Simulation summary

Mn<sub>3</sub>NiPd<sub>2</sub>As<sub>3</sub> (space group Amm2) by r2SCAN => volume 15.3 Å³/atom
Ho(OH)2Cl (space group P21/m) by optB86b-vdW => volume 11.6 Å³/atom; vs experiment: volume 11.86 Å³/atom (140 K, diffraction)
ZnBeF4 (space group I-4) by r2SCAN+rVV10 => volume 14.2 Å³/atom
LiGaSi2O6 (space group Cc) by r2SCAN => volume 17.9 Å³/atom; vs experiment: LiGaSi2O6 (P21/c): volume 10.10 Å³/atom (280 K, diffraction)